DFT results

| Formula | Symmetry | System | Theory | Remark | Result | measured |
|---|---|---|---|---|---|---|
| Au₃AsTe₄ | I-42m | - | vdW-DF-cx | - | DOS within ~0.2 eV of E_F 0.449 states/eV per atom | - |
| L12 Pt₃Ag | Pm-3m | uniaxially strained by +2% along [110], zero transverse strain | LAK | - | DOS within ~0.2 eV of E_F 0.965 states/eV per atom; mean carrier speed at the Fermi energy 3.956 10⁵ m/s; strain energy per atom 4.479 meV atom⁻¹; uniaxial normal stress (compression negative) 4.074 GPa | - |
| NbO (niobium monoxide) | Pm-3m | uniaxially strained by +1% along [111], zero transverse strain | DFT (PBEsol) | - | DOS within ~0.2 eV of E_F 0.379 states/eV per atom; directionally averaged bare plasma frequency 5.484 eV; ω_p (basal plane) 5.496 eV; Drude ħω_p (c-axis component) 5.459 eV; (ρλ)_avg over directions 10.29 10⁻¹⁶ Ω m²; in-plane ρλ product 10.24 10⁻¹⁶ Ω m² | - |
| Ag₂CuSbTe₄ | I-42m | - | DFT (r2SCAN) | - | DOS within ~0.2 eV of E_F 0.354 states/eV per atom | - |
| YNiCuZn | R3m | - | vdW-DF-C09 | - | DOS within ~0.2 eV of E_F 0.557 states/eV per atom; mean carrier speed at the Fermi energy 5.264 10⁵ m/s | - |
| MgYSiGe₂ | P3m1 | - | DFT (r2SCAN) | - | DOS within ~0.2 eV of E_F 0.288 states/eV per atom; directionally averaged bare plasma frequency 4.265 eV; ω_p (basal plane) 5.179 eV; (ρλ)_avg over directions 21.98 10⁻¹⁶ Ω m²; in-plane ρλ product 14.96 10⁻¹⁶ Ω m² | - |
| TaNbMoP₃ | R3 | - | TM | - | DOS within ~0.2 eV of E_F 0.434 states/eV per atom | - |
| Hf₂Ge | I4/mcm | uniaxially strained by +4.5% along [100], zero transverse strain | MS0 | doubtful | DOS within ~0.2 eV of E_F 0.352 states/eV per atom | - |
| HfAuCuIn | F-43m | - | DFT-LDA | - | DOS within ~0.2 eV of E_F 0.323 states/eV per atom; mean carrier speed at the Fermi energy 7.252 10⁵ m/s | - |
| LaAu2Sn2 | P21/m | - | hybrid DFT (HSE06) | doubtful | DOS within ~0.2 eV of E_F 0.302 states/eV per atom | - |
| Na₂AgSn | F-43m | - | DFT (PBEsol) | - | DOS within ~0.2 eV of E_F 0.387 states/eV per atom; mean carrier speed at the Fermi energy 7.074 10⁵ m/s; G_H 16.18 GPa; isotropic Young's modulus in the Voigt–Reuss–Hill (VRH) scheme 42.30 GPa; C11 48.66 GPa; C12 30.48 GPa | - |
| Nb2MoPt | Fm-3m | - | DFT-LDA | - | DOS within ~0.2 eV of E_F 1.232 states/eV per atom; mean carrier speed at the Fermi energy 3.248 10⁵ m/s | - |
| MnPtCu₂ | I4/mmm | uniaxially strained by +4.5% along [110], zero transverse strain | DFT (PBEsol) | - | DOS within ~0.2 eV of E_F 0.414 states/eV per atom; mean carrier speed at the Fermi energy 5.839 10⁵ m/s; spin polarization P close to the Fermi level -13.85 %; maximum site-projected spin moment 3.745 μB; strain energy per atom 20.57 meV atom⁻¹; uniaxial normal stress (compression negative) 10.60 GPa | - |
| ZrMoN | P4/nmm | - | revTPSS | - | DOS within ~0.2 eV of E_F 0.423 states/eV per atom | - |
| Zr3NiPdCuAl3 | P-6 | - | vdW-DF-C09 | - | DOS within ~0.2 eV of E_F 0.610 states/eV per atom | - |
| cubic perovskite CaFeO3 | Pm-3m | - | optB88-vdW | - | DOS within ~0.2 eV of E_F 0.244 states/eV per atom; spin polarization P close to the Fermi level -37.09 %; maximum site-projected spin moment 2.676 μB | CaFeO3 (Pnma): ordered moment 3.5 μB (for Fe, the larger of two Fe moments, in a spiral model, at 15 K, by neutron diffraction, on a powder) |
| MAX-phase Mo₂GaC | - | [1-100] axis strained uniaxially by +2% | DFT-LDA | - | DOS within ~0.2 eV of E_F 0.587 states/eV per atom | - |
| TaWNb₂P₄ | Fmm2 | fixed TaWMo₂P₄ cell | r2SCAN+SOC | - | DOS within ~0.2 eV of E_F 0.276 states/eV per atom | - |
| HfTiZrSn | P4mm | - | SOGGA | - | DOS within ~0.2 eV of E_F 1.318 states/eV per atom; mean carrier speed at the Fermi energy 2.389 10⁵ m/s | - |
| SrMgZnGa₂ | I-4m2 | - | WC | - | DOS within ~0.2 eV of E_F 0.428 states/eV per atom | - |
| SrAg₅In | I-4m2 | - | hybrid DFT (HSE06) | - | DOS within ~0.2 eV of E_F 0.291 states/eV per atom | - |
| Pd₂AgZn | Fm-3m | - | GAM | - | DOS within ~0.2 eV of E_F 0.203 states/eV per atom; mean carrier speed at the Fermi energy 9.136 10⁵ m/s | - |
| Ta₃Pd₂ | I4/mmm | +2% biaxial strain parallel to (001), zero out-of-plane strain | hybrid DFT (HSE06) | - | DOS within ~0.2 eV of E_F 0.559 states/eV per atom; strain energy per atom 19.65 meV atom⁻¹; average of the two in-plane principal stresses (tension taken as positive) 8.928 GPa | - |
| Fe₂CoMn₃ | P2/m | - | PBEsol+SOC | not the ground state; doubtful | DOS within ~0.2 eV of E_F 1.481 states/eV per atom | - |
| ordered Ti₁.₅Zr₀.₅CAs | P3m1 | - | DFT (PBEsol) | doubtful: the average over energy may be far from the value at the Fermi level itself, and can even change the other way | DOS within ~0.2 eV of E_F 0.600 states/eV per atom | - |
| NaCsTa2S4 | P-3m1 | - | DFT-LDA | - | DOS within ~0.2 eV of E_F 0.118 states/eV per atom | - |
| Mg4PdIn | I422 | - | HSE12s+SOC | - | DOS within ~0.2 eV of E_F 0.290 states/eV per atom | - |
| Ag₂B | Pnnm | fixed Pt₂B cell | HSE12 | - | DOS within ~0.2 eV of E_F 0.408 states/eV per atom | - |
| NiAsS (nickel sulfarsenide) | Pmn2₁ | - | TM | - | DOS within ~0.2 eV of E_F 0.601 states/eV per atom | - |
| Ta₃Si | Pm-3m | - | rSCAN | - | DOS within ~0.2 eV of E_F 0.894 states/eV per atom; mean carrier speed at the Fermi energy 3.187 10⁵ m/s | - |
| Cu₃Sn₄ | C2/m | - | hybrid DFT (HSE06) | - | DOS within ~0.2 eV of E_F 0.312 states/eV per atom | - |
| Zr₂AuC | R-3m | - | DFT (PBEsol) | - | DOS within ~0.2 eV of E_F 0.886 states/eV per atom; mean carrier speed at the Fermi energy 2.802 10⁵ m/s; G_H 71.62 GPa; isotropic Young's modulus in the Voigt–Reuss–Hill (VRH) scheme 186.9 GPa; C11 260.4 GPa; C12 87.59 GPa | - |